* fluorite-type cobalt disilicide (1 1 1) surface in Fm-3m, cubic, 12.3 Å slab: DFT (LDA) work function 5.1 eV; vs experiment: CoSi2 (Fm-3m): work function 4.62 eV (polycrystal)
* iron(II) selenide in P4/nmm, tetragonal, free-standing 2D crystal, 1 monolayer: DFT (LDA) (remark: doubtful) work function 4.6 eV; vs experiment: FeSe (P4/nmm): work function 5.05 eV (on the (001) face, by laser photoemission, on a cleaved crystal)